Calculated properties

At the r2SCAN+U level, AlMn2O6P (C2) shows a largest atomic moment of 4.17 μB, a magnetisation of 0.00 T and a lead of parallel spins over the best other order of -20.1 meV per magnetic atom. According to r²SCAN, GdLiO2 (R-3m) has a largest atomic moment of 6.85 μB, a magnetisation of 0.00 T and a lead of parallel spins over the best other order of -5 meV per magnetic atom. At the r2SCAN+U level, AgF5NiRb2 (P4/mmm) shows a largest atomic moment of 1.73 μB, a magnetisation of 0.00 T and a lead of parallel spins over the best other order of -30 meV per magnetic atom. According to r2SCAN+U, KVF3 (potassium vanadium trifluoride) (P6_3/mmc) has a largest atomic moment of 2.19 μB, a magnetisation of 0.00 T and a lead of parallel spins over the best other order of -130 meV per magnetic atom. At the r2SCAN+rVV10 level, gaspéite (nickel carbonate) shows a largest atomic moment of 1.66 μB, a magnetisation of 0.00 T and a lead of parallel spins over the best other order of -9 meV per magnetic atom. Experimentally, it has an ordered moment of 1.9 μB (for Ni, at 4.5 K, by neutron diffraction, on a powder). According to HSE, CoNiO6Pt2 (Cmmm) has a largest atomic moment of 2.65 μB, a magnetisation of 0.00 T and a lead of parallel spins over the best other order of -1 meV per magnetic atom. According to r²SCAN, O6TiU2 (P2/c) (remark: the magnetic order is undecided) has a largest atomic moment of 1.66 μB, a magnetisation of 0.41 T and a lead of parallel spins over the best other order of 0.0 meV per magnetic atom. According to r²SCAN, CsFe2KO4 (P2_1) has a largest atomic moment of 3.49 μB, a magnetisation of 0.00 T and a lead of parallel spins over the best other order of -475 meV per magnetic atom. At the r²SCAN level, Mn2Ta (P6_3/mmc) shows a largest atomic moment of 2.76 μB, a magnetisation of 0.00 T, a size of the spin polarisation at Fermi level of 0.0 % and a lead of parallel spins over the best other order of -90 meV per magnetic atom. According to r2SCAN+rVV10, CdCl4O2V2 (P2_1/c) has a largest atomic moment of 1.48 μB, a magnetisation of 0.00 T and a lead of parallel spins over the best other order of -16 meV per magnetic atom. At the r2SCAN+rVV10 level, Mn2ReO6 (P42/mnm) (remark: the magnetic order is undecided) shows a largest atomic moment of 3.32 μB, a magnetisation of 1.13 T, a size of the spin polarisation at Fermi level of 100 % and a lead of parallel spins over the best other order of 2 meV per magnetic atom. At the r2SCAN+U level, NiO8Sr4Ta (Cmcm) (remark: the magnetic order is undecided) shows a largest atomic moment of 1.10 μB, a magnetisation of 0.06 T and a lead of parallel spins over the best other order of 0.0 meV per magnetic atom. At the r2SCAN+U+rVV10 level, V2OCl6 (C2/m) (remark: the magnetic order is undecided) shows a largest atomic moment of 0.85 μB, a magnetisation of 0.12 T and a lead of parallel spins over the best other order of 0.0 meV per magnetic atom. According to HSE, CoFeO5P (C2/c) has a largest atomic moment of 4.00 μB, a magnetisation of 0.00 T and a lead of parallel spins over the best other order of -65 meV per magnetic atom. At the r2SCAN+rVV10 level, VS2Br2 (P-1) shows a largest atomic moment of 1.07 μB, a magnetisation of 0.00 T and a lead of parallel spins over the best other order of -122 meV per magnetic atom. According to r²SCAN, CrF3Mg (Pm-3m) has a largest atomic moment of 4.40 μB, a magnetisation of 0.97 T, a size of the spin polarisation at Fermi level of 100 % and a lead of parallel spins over the best other order of 11 meV per magnetic atom. According to r2SCAN+U, Bi5Fe3Mn3O18 (P1) has a largest atomic moment of 3.91 μB, a magnetisation of 0.00 T and a lead of parallel spins over the best other order of -1 meV per magnetic atom. According to r²SCAN, MgMn2N2 (C2/m) has a largest atomic moment of 2.94 μB, a magnetisation of 0.00 T and a size of the spin polarisation at Fermi level of 0.0 %. At the GGA-PBE level, NaV2O4 (C2/m) shows a largest atomic moment of 1.02 μB, a magnetisation of 0.00 T, a size of the spin polarisation at Fermi level of 0.0 % and a lead of parallel spins over the best other order of -7 meV per magnetic atom. According to r²SCAN, CsNiCl3 (cesium nickel chloride) (P6_3/mmc) has a largest atomic moment of 1.60 μB, a magnetisation of 0.00 T and a lead of parallel spins over the best other order of -3 meV per magnetic atom. Measurements on it find an ordered moment of 1 μB (hexagonal, for Ni, 1.6 K). According to r2SCAN+rVV10, NiPS3 (C2/m) has a largest atomic moment of 1.39 μB, a magnetisation of 0.00 T and a lead of parallel spins over the best other order of -55 meV per magnetic atom. In the lab, it shows an ordered moment of 1.05 μB (monoclinic layered honeycomb, for Ni, quoted from earlier experiment). According to GGA-PBE, Ag3MnO4 (P-43n) has a largest atomic moment of 1.28 μB, a magnetisation of 0.00 T and a lead of parallel spins over the best other order of -30 meV per magnetic atom. According to r²SCAN, chalcopyrite-type copper iron selenide has a largest atomic moment of 3.43 μB and a magnetisation of 0.00 T. According to r²SCAN, GdHgIn6 (Fm-3m) has a largest atomic moment of 7.22 μB, a magnetisation of 0.00 T, a size of the spin polarisation at Fermi level of 0.0 % and a lead of parallel spins over the best other order of -13 meV per magnetic atom. At the r²SCAN level, CrN (chromium nitride) (P-3m1) shows a largest atomic moment of 2.38 μB, a magnetisation of 0.00 T, a size of the spin polarisation at Fermi level of 0.0 % and a lead of parallel spins over the best other order of -47 meV per magnetic atom. As measured, CrN (orthorhombic, Pnma) has an ordered moment of 2.4 μB (for Cr). At the r2SCAN+U level, Cr2Li3O5 (P-1) (remark: the magnetic order is undecided) shows a largest atomic moment of 2.20 μB, a magnetisation of 0.69 T, a size of the spin polarisation at Fermi level of 100 % and a lead of parallel spins over the best other order of 4 meV per magnetic atom. At the r²SCAN level, Cu3Na5O6 (C2) shows a largest atomic moment of 0.57 μB, a magnetisation of 0.00 T and a lead of parallel spins over the best other order of -2 meV per magnetic atom. According to r2SCAN+U, Ac2MnMoO6 (P-1) has a largest atomic moment of 4.16 μB, a magnetisation of 0.00 T and a lead of parallel spins over the best other order of -17 meV per magnetic atom. According to r²SCAN, Li2Mo3Na5O10 (C2/m) (remark: the magnetic order is undecided) has a largest atomic moment of 0.50 μB and a magnetisation of 0.00 T. According to r2SCAN+U, KFeO2 (R32) has a largest atomic moment of 3.72 μB, a magnetisation of 0.00 T and a lead of parallel spins over the best other order of -250 meV per magnetic atom. Experiment gives KFeO2 (Pbca) an ordered moment of 3.91 μB (for Fe, neutron powder diffraction). At the r²SCAN level, AlFeLiSi (F-43m) shows a largest atomic moment of 1.64 μB, a magnetisation of 0.00 T, a size of the spin polarisation at Fermi level of 0.0 % and a lead of parallel spins over the best other order of -35 meV per magnetic atom. According to r²SCAN, Co23Zr6 (Fm-3m) has a largest atomic moment of 2.15 μB, a magnetisation of 1.02 T, a size of the spin polarisation at Fermi level of 23 % and a lead of parallel spins over the best other order of 54 meV per magnetic atom.